Mg6HfO8 (No. 225) by mBJ → calculated smallest valence-to-conduction band gap at the same k-point 6.599 eV
CdSbP (No. 5), +1.5% axial strain along [100] at fixed cross-section by PBEsol (remark: doubtful: the gap is so narrow that the bands may be crossed or inverted) → calculated smallest valence-to-conduction band gap at the same k-point 0.819 eV
LaSe2 (No. 71), under biaxial strain of +2.25% in the (010) plane, other dimensions fixed by BLYP → calculated smallest valence-to-conduction band gap at the same k-point 1.522 eV
B3 MgSe, under biaxial strain of +3% in the (110) plane, other dimensions fixed by rSCAN → calculated smallest valence-to-conduction band gap at the same k-point 2.918 eV [measured: unstrained MgSe (zincblende, F-43m): band gap 4.0 eV]
LiHSe (R3m) by PBEsol+SOC → calculated smallest valence-to-conduction band gap at the same k-point 2.684 eV
BN (No. 160) by HSE06 → calculated smallest valence-to-conduction band gap at the same k-point 8.987 eV [measured: BN (hexagonal (h-BN), P63/mmc): smallest direct gap 6.4 eV (film, 300 K, photocurrent spectroscopy)]
AgBa2Br5 (C2/c), on the lattice of AgPb2Br5 by HSE06 → calculated smallest valence-to-conduction band gap at the same k-point 3.618 eV
ordered Sc0.25In0.25Al0.5N (No. 115) by PBEsol → calculated smallest valence-to-conduction band gap at the same k-point 2.044 eV
Zn5S2Se2Te (R3m) by r2SCAN50 → calculated smallest valence-to-conduction band gap at the same k-point 3.700 eV
AgMg2InO4 (No. 121) by r2SCAN → calculated smallest valence-to-conduction band gap at the same k-point 1.026 eV
GaAl2As3 (No. 44) by DSH → calculated smallest valence-to-conduction band gap at the same k-point 2.433 eV
BeZn5S4Te2 (P3m1) by HSE06 → calculated smallest valence-to-conduction band gap at the same k-point 1.310 eV
SrTa2S5O (No. 8), -1% uniaxial deformation along [001] by r2SCAN50 → calculated smallest valence-to-conduction band gap at the same k-point 4.508 eV
Rb3YCl6 (R-3) by HSE06 → calculated smallest valence-to-conduction band gap at the same k-point 6.565 eV
SbSeBr (P21/m) by HSE06+D3 → calculated smallest valence-to-conduction band gap at the same k-point 1.605 eV
Rb3WO3F3 (No. 146) by LDA → calculated smallest valence-to-conduction band gap at the same k-point 4.486 eV